Computed values

hexagonal Mg₃VH₇ (P6₃/mmc, #194) by hybrid DFT (HSE06) -> calculated band gap 0.0 eV
monoclinic Ti₂NbTe₆ (C2/m, #12) by hybrid DFT (HSE06) -> calculated band gap 0.0 eV
orthorhombic plutonium monosilicide (Pnma, #62) by DFT (r2SCAN) -> calculated band gap 0.0 eV
Eu2Cu(SO4)2(OH)4 (P21/c) by hybrid DFT (HSE06) -> calculated band gap 1.5 eV
C12H12N2OS (P21) by hybrid DFT (HSE06) -> calculated band gap 4.0 eV
cubic Ni₅AlSe₈ (F4̄3m, #216) by hybrid DFT (HSE06) -> calculated band gap 0.0 eV
Tb2Au2Sn (P4/mbm) by DFT (r2SCAN) (remark: 4f levels left out) -> calculated band gap 0.0 eV
monoclinic RbGeIBr₂ (P2₁/m, #11) by r2SCAN+rVV10 -> calculated band gap 2.9 eV
rhombohedral Sr₃CdPtO₆ (R3̄c, #167) by hybrid DFT (HSE06) -> calculated band gap 3.7 eV
double perovskite He₂CaZrF₆ by hybrid DFT (HSE06) -> calculated band gap 9.2 eV
monoclinic SrMgGe₂O₆ (C2/c, #15) by hybrid DFT (HSE06) -> calculated band gap 5.2 eV
monoclinic RbAg₂Br₆ (C2/m, #12) by r2SCAN+rVV10 -> calculated band gap 0.0 eV
Rb3TiF7 (P4/mbm) by hybrid DFT (HSE06) -> calculated band gap 5.3 eV
tetragonal Sr₂Sb (P4/nmm, #129) by hybrid DFT (HSE06) -> calculated band gap 0.4 eV
Cu3S2F2 (P21/c) by hybrid DFT (HSE06) -> calculated band gap 1.3 eV
trigonal MnInMoF₆ (P3̄1c, #163) by r2SCAN+U -> calculated band gap 3.5 eV
rhombohedral Ca₃Fe₂(SeO₃)₆ (R3̄c, #167) by hybrid DFT (HSE06) -> calculated band gap 3.4 eV
trigonal NaIrAsO₆ (P3̄1c, #163) by hybrid DFT (HSE06) -> calculated band gap 1.6 eV
monoclinic zirconium dioxide by hybrid DFT (HSE06) -> calculated band gap 5.2 eV [observed: band gap 5.5 eV]
triclinic Mn₅Sb(PO₄)₆ (P1, #1) by hybrid DFT (HSE06) -> calculated band gap 2.6 eV
monoclinic Na₂(BrO₃)(ClO₃) (P2₁, #4) by hybrid DFT (HSE06) -> calculated band gap 6.5 eV
orthorhombic LiNp₂MoO₈ (Cmmm, #65) by hybrid DFT (HSE06) -> calculated band gap 1.2 eV
rhombohedral La₆RhIrIn₂ (R3̄, #148) by DFT (r2SCAN) -> calculated band gap 0.0 eV
Sr5O(PO4)3 (P63/m) by hybrid DFT (HSE06) -> calculated band gap 3.3 eV
monoclinic Sr₂Ge₂Si (C2/m, #12) by hybrid DFT (HSE06) -> calculated band gap 0.0 eV
monoclinic C₁₂H₉ClN₄O₆ (P2₁, #4) by r2SCAN+rVV10 -> calculated band gap 2.1 eV
rhombohedral RbTlB₂Br₈ (R3̄, #148) by hybrid DFT (HSE06) -> calculated band gap 5.5 eV
YRhO3 (Cmcm) by hybrid DFT (HSE06) -> calculated band gap 3.0 eV
hexagonal LuAgSi (P6̄2m, #189) by hybrid DFT (HSE06) -> calculated band gap 0.0 eV
CsRb2BO3 (Pmmn) by hybrid DFT (HSE06) -> calculated band gap 4.0 eV
tetragonal Sc₉In₂Ga (P4/mmm, #123) by DFT (r2SCAN) -> calculated band gap 0.0 eV
orthorhombic silver thiogallate by GW (G0W0@r2SCAN) -> calculated band gap 2.5 eV [observed: AgGaS2 (Pna21): band gap 2.7 eV (nanostructure, 295 K, optical absorption)]